{"formula": "ScInSe2Te", "case": "sheet", "xc": "r2SCAN meta-GGA", "remark": "doubtful", "EA [eV]": 4.73}
{"formula": "HfZrO4", "sg": "I41/a", "xc": "SevenNet-0 (machine-learned potential)", "total energy with respect to the P4̄m2 structure [meV atom⁻¹]": -2.05}
{"formula": "Pb2LaNbO6", "sg": "Fm-3m", "xc": "optB88-vdW", "calculated E_g (direct) [eV]": 1.610}
{"formula": "Fe3Au", "sg": "Pm-3m", "xc": "PET-OMat-S (machine-learned potential)", "Voigt–Reuss–Hill shear modulus [GPa]": 39.01, "polycrystalline Young's modulus (Hill) [GPa]": 106.2, "elastic modulus C11 [GPa]": 147.2, "elastic modulus C12 [GPa]": 118.1, "elastic modulus C44 [GPa]": 73.61, "Poisson's ratio (Hill)": 0.361}
{"formula": "HfZrN", "sg": "Cmmm", "case": "-1.2% biaxial strain in the (100) plane", "xc": "DFT (PBE)", "lattice parameter along the a axis [Å]": 7.598, "lattice constant b [Å]": 7.593, "c-axis lattice parameter [Å]": 3.240, "mass per unit volume [g/cc]": 10.08, "mean NN distance [Å]": 2.243, "smallest first-neighbour distance of zirconium [Å]": 2.242}
{"formula": "B1 AlN", "xc": "r2SCAN meta-GGA", "Voigt–Reuss–Hill shear modulus [GPa]": 239.9, "polycrystalline Young's modulus (Hill) [GPa]": 558.5, "elastic modulus C11 [GPa]": 472.0, "elastic modulus C12 [GPa]": 179.7, "elastic modulus C44 [GPa]": 334.3, "measured": "AlN (P63mc): shear modulus = 126 GPa (ceramic, hot-pressed); AlN (hexagonal, P63mc): Young's modulus = 350 GPa (ceramic, approximate)"}
{"formula": "ZrRb₂F₆", "sg": "P3̄m1, #164", "xc": "HSE06@PBE", "calculated E_g (direct) [eV]": 9.460}
{"formula": "PdS₂", "sg": "Pbca, #61", "case": "ε_[001] = -3%, uniaxial", "xc": "PBE+D3(BJ)", "remark": "doubtful: the k-mesh, or the interpolation on it, may be too coarse", "mean NN distance [Å]": 2.169, "smallest first-neighbour distance of sulfur [Å]": 2.080, "mean lateral strain ε_lat [%]": 0.474}
{"formula": "ordered ZnS₀.₅Se₀.₅", "sg": "P4̄m2, #115", "case": "biaxial ε_∥ = +0.75%, (110) plane", "xc": "GLLB-SC", "electron band mass [m_0]": 0.15}
{"formula": "zinc blende GaN", "sg": "F4̄3m, #216", "xc": "RPBE+D4", "mean atomic volume [Å³ per atom]": 11.2, "measured": "GaN (P63mc): volume = 11.52 Å³/atom (diffraction)"}
{"formula": "Ni₁₂La₂As₇", "sg": "P6̄, #174", "xc": "DFT (PBE)", "magnetic moment per atom [μB/atom]": 0.00}
{"formula": "In₂S₃", "sg": "Cc, #9", "xc": "DFT (PBEsol)", "electron band mass [m_0]": 0.19}
{"formula": "ZrO₂", "sg": "Pca2₁, #29", "case": "ε_[001] = +1.2%, uniaxial", "xc": "PET-OMAD-S (machine-learned potential)", "mean atomic volume [Å³ per atom]": 11.3, "measured": "unstrained ZrO2 (Pca21): volume = 11.28 Å³/atom (diffraction)"}
{"formula": "ordered Hf₁.₅Ti₁.₅N₂O₃", "sg": "Cm, #8", "xc": "r2SCAN meta-GGA", "hole eff. mass (directional harmonic avg.) [m_0]": 1.509}
{"formula": "ordered Au₃Ga₀.₅Al₀.₅F₆", "sg": "R3̄m, #166", "xc": "SevenNet-l3i5 (machine-learned potential)", "remark": "doubtful: it relaxed to a cell whose proportions differ from the given one's by over 8%", "formation enthalpy [eV atom⁻¹]": -1.40}
{"formula": "GeSnO₃", "sg": "Pm3̄m, #221", "xc": "DFT (PBEsol)", "formation enthalpy [eV atom⁻¹]": -1.09}
{"formula": "Li₄PCl", "sg": "R3̄m, #166", "case": "biaxial ε_∥ = -1%, (0001) plane", "xc": "GW (G0W0 from PBE)", "calculated E_g (direct) [eV]": 1.860}
{"formula": "Al2AsSb", "sg": "R3m", "case": "-4.5% uniaxial strain along [0001], other dimensions held", "xc": "MACE-MPA-0 (machine-learned potential)", "strain energy per atom [meV atom⁻¹]": 20.58, "uniaxial stress (+ tensile, − compressive) [GPa]": -5.777}
{"formula": "SnTiSr₂O₆", "sg": "P4/m, #83", "case": "biaxial ε_∥ = -1.5%, (110) plane", "xc": "rigid-ion Morse (force field)", "remark": "doubtful", "strain energy per atom [meV atom⁻¹]": 5.419, "direction-averaged in-plane stress σ_ip (positive for tension) [GPa]": -4.668}
{"formula": "Mg₃GeO₄", "sg": "Cm, #8", "xc": "rev-vdW-DF2", "calculated VBM–CBM gap [eV]": 1.96}
{"formula": "Ti₂PbSrO₆", "sg": "P4/mmm, #123", "case": "biaxial ε_∥ = +1.2%, (001) plane", "xc": "DFT (PBE)", "remark": "doubtful", "electron band mass [m_0]": 0.66}
{"formula": "L12 FeNi₃", "case": "biaxial ε_∥ = -1%, (001) plane", "xc": "rev-vdW-DF2", "mean atomic volume [Å³ per atom]": 10.8, "measured": "unstrained FeNi3 (Pm-3m): volume = 11.14 Å³/atom (diffraction)"}
{"formula": "Pd₃Ni₅", "sg": "I4/mmm, #139", "xc": "DFT-LDA", "magnetic moment per atom [μB/atom]": 0.56}
{"formula": "Al₂LuScO₆", "sg": "P4/mmm, #123", "xc": "DFT (PBE)", "mass per unit volume [g/cc]": 6.258, "mean NN distance [Å]": 1.982, "lattice parameter along the a axis [Å]": 5.177, "c-axis lattice parameter [Å]": 3.662, "mean Sc-site bond distance (CN = 12) [Å]": 2.587}